- Cr3Pt (Pm-3n): DFT (r2SCAN) net magnetic moment μ 0.00 Bohr magnetons per atom
- Na2PdO3 (C2/m): DFT (r2SCAN) (remark: without LO-TO splitting) highest-frequency Γ mode without LO–TO splitting 554 cm^-1
- Cd2Cl3 (C2/m): r2SCAN, of the electrons alone birefringence Δn 0.282, refractive index n 1.853
- YPd2Bi (Fm-3m): DFT (r2SCAN) heat of formation -0.76 eV/atom
- tin(II) iodide (P4_2/mmc): DFT (r2SCAN) minimum vertical gap Eg,dir of the model's initial r²SCAN bands 1.54 eV [measured: SnI2 (layered 2H-PbI2 type (1T) monolayer, P-3m1): band gap 2.9 eV (monolayer, film, scanning tunnelling spectroscopy)]
- Cd2SiF6 (R3m): DFT (r2SCAN) mass per unit volume 3.68 g/cm3, signed distance to the hull of all other phases (positive above) 105 meV/atom, cohesive energy 3.98 eV/atom
- Sn4OSe3 (Pmn2_1): r2SCAN+rVV10 conduction-band density of states effective mass 0.80 m_0, effective electron mass mn* in the direction of lowest mass 0.56 m_0, maximum directional electron effective mass 2.85 m_0, vertical energy gap from the conduction band edge to the next band up 0.85 eV, hole density-of-states effective mass 0.50 m_0, hole effective mass in the lightest direction 0.09 m_0
- Pt8Si (I4/mmm): DFT (r2SCAN) volume 14.9 Å^3/atom
- ScRh3B2 (P6/mmm): r2SCAN+rVV10 spin polarization P of the electric current (P < 0 for minority spin) 0.0 %, r.m.s. velocity on the Fermi surface 4.62 10⁵ m/s, min. plasma freq. over all directions 3.51 eV, ρλ product 16.7 10⁻¹⁶ Ω m², best-axis ρλ product 10.6 10⁻¹⁶ Ω m², ρλ along the worst axis 23.2 10⁻¹⁶ Ω m²
- Lu(BF4)F2 (Pca2_1): DFT (r2SCAN) static dielectric constant ε0 5.5
- In2Ga3 (I4mm): DFT (r2SCAN) mass per unit volume 6.44 g/cm3, cohesive energy 2.59 eV/atom, total density of states (TDOS) at EF 0.34 per eV per atom
- strontium iodide (Pnma): r2SCAN+rVV10 volume 42.3 Å^3/atom [measured: volume 42.38 Å³/atom (diffraction)]